DFT results

When RbK(BF4)2 (R-3m) is calculated with r²SCAN, the computed smallest direct gap is 8.93 eV. When CrAl2 (I4/mmm) is calculated with r²SCAN, the net magnetic moment μ is 0.00 μB per atom. We ran r²SCAN+U with independent particles and HSE06's gap, where absorption reaches 1 per μm on monoclinic FeO (#15) (gap: HSE06, wavelength: 589, thickness: 500) and found that its E(α = 1 μm⁻¹) is 3.41 eV. When triclinic SiAs<sub>2</sub>O<sub>4</sub>F<sub>2</sub> (#1) is calculated with PBE, the computed energy gap is 5.21 eV. We ran r²SCAN+rVV10 on tetragonal LiMn<sub>4</sub>Sb<sub>3</sub> (#119) and found that its net magnetic moment μ is 0.00 μB per atom. When VMo2S4 (C2/m) is calculated with r²SCAN, the highest magnetic moment on any atom is 2.12 μB, the magnetisation μ<sub>0M</sub> is 0.00 T and the energy change from FM to the most stable non-FM ordering is -177 meV per magnetic atom. When orthorhombic LiAuS (#63) is calculated with HSE06+D3, the computed energy gap is 2.30 eV. In experiments on CsIO3 (phase not stated), the formation enthalpy is -526.3 kJ/mol (298 K). When CsIO3 (R3m) is calculated with r²SCAN, the ΔE<sub>f</sub> is -1.02 eV per atom. We ran PBEsol+DMFT at 600 K with a fixed double counting, paramagnetic on hexagonal Lu<sub>2</sub>Fe<sub>3</sub>Si (#194) (double counting: fixed, kelvin: 600) and found that its gap in the paramagnetic DMFT spectral function is 0.0 eV, its m*/m<sub>band</sub> (DMFT) is 3.1, its DMFT Sommerfeld coefficient per mole of formula units is 138.0 mJ/(mol K²), its maximum single-axis long-lived local moment of the paramagnetic phase from DMFT is 1.3 μB and its largest equal-time local moment ⟨m_z²⟩^(1/2) from dynamical mean-field theory (DMFT) is 2.13 μB. When cubic TmMg<sub>3</sub> (#221) is calculated with r²SCAN, the Tm-d PDOS at the Fermi energy is 1.98 per eV per Tm atom. When monoclinic NbI<sub>3</sub> (#12) is calculated with r²SCAN+rVV10, the ΔE<sub>f</sub> is -0.59 eV per atom. We ran r²SCAN+rVV10 on AsTeI (C2/m) and found that its ρ is 5.71 g/cm³, its energy relative to the most stable decomposition products is -32 meV atom⁻¹ and its cohesive energy per atom is 2.46 eV per atom. When orthorhombic CaFe<sub>2</sub>O<sub>5</sub> (#59) (double counting: following, kelvin: 600) is calculated with PBEsol+DMFT at 600 K, the smaller of the magnetic-ion shares of the valence and conduction band edge states in DMFT, taken as 0 when no gap exists or a wide band sets it is 44 %. Experimentally, Co2VSn (Fm-3m) has a volume of 13.46 Å³/atom (diffraction). When Co2VSn (Fm-3m) is calculated with PBE, the volume per atom is 13.6 A^3/atom. Experimentally, MgSO4 (orthorhombic) has a density of 2.93 g/cm³ (observed density). Experimentally, MgSO4 (phase not stated) has a cohesive energy of 2708.1 kJ/mol, or 4.6779 eV per atom (enthalpy of atomisation at 298 K). When tetragonal MgSO<sub>4</sub> (#82) is calculated with r²SCAN, the ρ is 1.95 g/cm³, the energy relative to the most stable decomposition products is 63 meV atom⁻¹ and the cohesive energy per atom is 4.73 eV per atom. We ran r²SCAN+U on monoclinic Y<sub>2</sub>FeCrO<sub>6</sub> (#14) and found that its net magnetic moment μ is 0.20 μB per atom.